Computed values

Q: What does HSE06@PBE give for HgCdS2 (space group R3m) (+1% uniaxial strain along [11-20])?
A: The calculated direct band gap is 0.947 eV.

Q: What does rev-vdW-DF2 give for Ge4SeS3 (space group Pm)?
A: The cell length a is 4.323 Å, the unit-cell parameter b is 3.736 Å, the c-axis length is 10.66 Å, the mass per unit volume is 4.491 g/cm^3, the ⟨dNN⟩ is 2.471 Å and the conventional unit cell angle β is 90.19 °.

When TiEuO3 (Pm-3m) at ambient pressure is measured, the volume is 11.91 Å³/atom (diffraction).
Q: What does PET-OMat-S (machine-learned potential) give for TiEuO3 (space group Pm-3m) (at 12 GPa)?
A: The cell volume per atom is 11 Å^3/atom.

Task: estimate the DFT (PBEsol) result for TiSi3O8 (space group R-3m) (-0.75% biaxial strain in the (11-20) plane) (remark: doubtful).
Answer: electron band mass 3.94 m0